Computed values

crystal; space group; system; theory; remark; result; experimental value
angelellite (As2Fe4O11); -; at 300 K; r2SCAN+U; -; "phonon thermal conductivity along the a axis 6.8 W/(m·K); κL,b 7.0 W/(m·K); κ_lat (c axis) 5.3 W/(m·K)"; -
AuCaIn2; Cmcm; -; PBEsol + spin-orbit coupling; -; "critical temperature for superconductivity with Coulomb parameter μ* = 0.10 0.00 K; critical temperature for superconductivity with Coulomb parameter μ* = 0.16 0.00 K"; -
Si2Ta; I4/mmm; -; r2SCAN meta-GGA; -; energy of the highest-frequency phonon mode 45 meV; -
pirquitasite (Ag2S4SnZn); I-4; -; r2SCAN meta-GGA; -; "maximum Pockels coefficient r_max 4.79 pm/V; maximum n³r 84.2 pm/V; max. EO figure of merit n³r/εr (εr parallel to the field) 8.76 pm/V"; -
CaCoF5; C2/c; -; r2SCAN+U and HSE06; -; "frequency ω of the strongest infrared-active mode 567 cm^-1; intensity of the strongest IR band 680 km/mol; IR intensity summed over all modes 2360 km/mol; highest infrared-active longitudinal optical mode frequency 700 cm^-1"; -
MgNiO4Si; Pnma; -; r2SCAN+U; -; "average on-site force constant of Mg 157 N/m; average on-site force constant of Ni 213 N/m; average on-site force constant of Si 733 N/m; average on-site force constant of O 295 N/m"; -
K2Mn(SO4)2·2H2O; P-1; -; r2SCAN+U; -; "average on-site force constant of K 41 N/m; average on-site force constant of Mn 141 N/m; average on-site force constant of H 264 N/m; average on-site force constant of S 1227 N/m; average on-site force constant of O 392 N/m"; -
MgO4W; Pbcn; -; r2SCAN meta-GGA; without LO-TO splitting; maximum zone-center phonon frequency (no LO-TO splitting) 945 cm^-1; MgO4W (P2/c): highest zone-centre phonon = 917 cm⁻¹ (Raman spectroscopy)
orthorhombic Fe3B; Pnma; at 600 K; r2SCAN meta-GGA; "metallic, and in good metals electrons carry most of the heat; by PBEsol, their part is 7.5 W/(m K) at 300 K; the lattice part leaves out scattering by electrons, so may be too high"; "lattice thermal conductivity κL 5.5 W/(m·K); kL (no isotope scattering) 5.6 W/(m·K); lattice thermal conductivity at a grain size of 100 nm 4.4 W/(m·K); thermal diffusivity due to phonons 1.4 mm²/s; CV/V 3.96 MJ/(m³ K); heat-capacity-weighted anharmonic phonon linewidth as a percentage of frequency 1.7"; -
perovskite CaCsF3; -; at 300 K; r2SCAN meta-GGA; -; "lattice thermal conductivity κL 2.9 W/(m·K); kL (no isotope scattering) 2.9 W/(m·K); lattice thermal conductivity at a grain size of 100 nm 2.6 W/(m·K); thermal diffusivity due to phonons 1.4 mm²/s; CV/V 2.06 MJ/(m³ K); heat-capacity-weighted anharmonic phonon linewidth as a percentage of frequency 4.7"; -
HfZr3O8; P1; at 600 K; r2SCAN meta-GGA; -; "force from third-order IFCs as % of that from second-order IFCs at classical thermal displacements 17; four-phonon share of heat-carrying phonon scattering in per cent 5; wave-like tunneling share of κL in percent 18"; -
Br9Fr3V2; P63/mmc; -; r2SCAN+U+rVV10; -; "u_rms of Fr along c at 298 K 0.165 Å; rms displacement of Fr perpendicular to c at 298 K 0.158 Å; u_rms of V along c at 298 K 0.131 Å; rms displacement of V perpendicular to c at 298 K 0.133 Å; u_rms of Br along c at 298 K 0.154 Å; rms displacement of Br perpendicular to c at 298 K 0.151 Å"; -